CuK2F4 in Fmmm by LAK (remark: not the ground state) -> maximum spin magnetic moment on a single atom 0.780 μB
NiFeCa2O5 in Ima2 by PBE+U -> maximum spin magnetic moment on a single atom 4.190 μB
Ge2VBiS5 in P3m1, under 6 GPa pressure by r2SCAN+rVV10 -> maximum spin magnetic moment on a single atom 1.902 μB
FeBiLaScO6 in R3, uniaxial strain ∥ [0001]: -1.5% by DFT (PBEsol) (remark: not the ground state) -> maximum spin magnetic moment on a single atom 3.675 μB, elastic strain energy 0.997 meV per atom, uniaxial stress (tension positive) -1.659 GPa
BiNi2AgO4 in C2/m by PBE+U -> maximum spin magnetic moment on a single atom 1.780 μB
NiNa2Ge2O6 in Fdd2 by PBE+U -> maximum spin magnetic moment on a single atom 1.790 μB
Ni3CdO4 in Pm-3m by DFT (r2SCAN) (remark: doubtful) -> maximum spin magnetic moment on a single atom 1.701 μB
Ag2Gd2Ge3 in P21/m by PBE+U -> maximum spin magnetic moment on a single atom 6.950 μB
FeVB in P-62m by DFT (PBEsol) (remark: doubtful) -> maximum spin magnetic moment on a single atom 0.315 μB
Nd2O2Te in P-3m1 by r2SCAN+D3(BJ) -> maximum spin magnetic moment on a single atom 2.688 μB
Ti2MnPd20C6 in Fm-3m by DFT (PBE) -> maximum spin magnetic moment on a single atom 3.910 μB
MnKAs in P4/nmm by DFT (PBEsol) -> maximum spin magnetic moment on a single atom 3.500 μB [experiment: ordered moment = 4.03 μB (powder, for Mn, 14 K, neutron diffraction)]
VTlGe2O6 in C2/c by PBE+U -> maximum spin magnetic moment on a single atom 1.890 μB
Cr2CuAgO4 in C2/m, under +6.75% shear between [100] and [010] by DFT (PBEsol) -> maximum spin magnetic moment on a single atom 2.362 μB, elastic strain energy 4.038 meV per atom
Fe2KCs2O4 in Cc by PBE+U -> maximum spin magnetic moment on a single atom 4.190 μB
SnMnIn2Te4 in I-42m, (001) plane strained biaxially by +1.6% by DFT (LDA) -> maximum spin magnetic moment on a single atom 3.946 μB
RuMn2O4 in Cmce by DFT (r2SCAN) -> maximum spin magnetic moment on a single atom 4.490 μB
Nd2O2S in P-3m1 by DFT (PBEsol) -> maximum spin magnetic moment on a single atom 2.824 μB
Nb3V3Fe5Zn in R3m by DFT (PBE) -> maximum spin magnetic moment on a single atom 1.780 μB
scacchite (MnCl2) in R-3m by DFT (LDA) (remark: not the ground state) -> maximum spin magnetic moment on a single atom 4.301 μB
KCrAs2S7 in C2, +2.4% biaxial strain in the (001) plane, other dimensions held by DFT (PBE) -> maximum spin magnetic moment on a single atom 2.839 μB
CrBiO2F2 in C2/c by DFT (r2SCAN) -> maximum spin magnetic moment on a single atom 2.830 μB
AlGd3K3As4 in P63mc by PBE+U -> maximum spin magnetic moment on a single atom 7.150 μB
cubic perovskite MnKF3 in Pm-3m, (001) plane strained biaxially by +1% by DFT (PBEsol) -> maximum spin magnetic moment on a single atom 4.372 μB, elastic strain energy 0.860 meV per atom, mean biaxial stress (tension positive) 1.295 GPa [experiment: unstrained MnKF3 (perovskite, Pm-3m): ordered moment = 5.1 μB (for Mn, neutron diffraction)]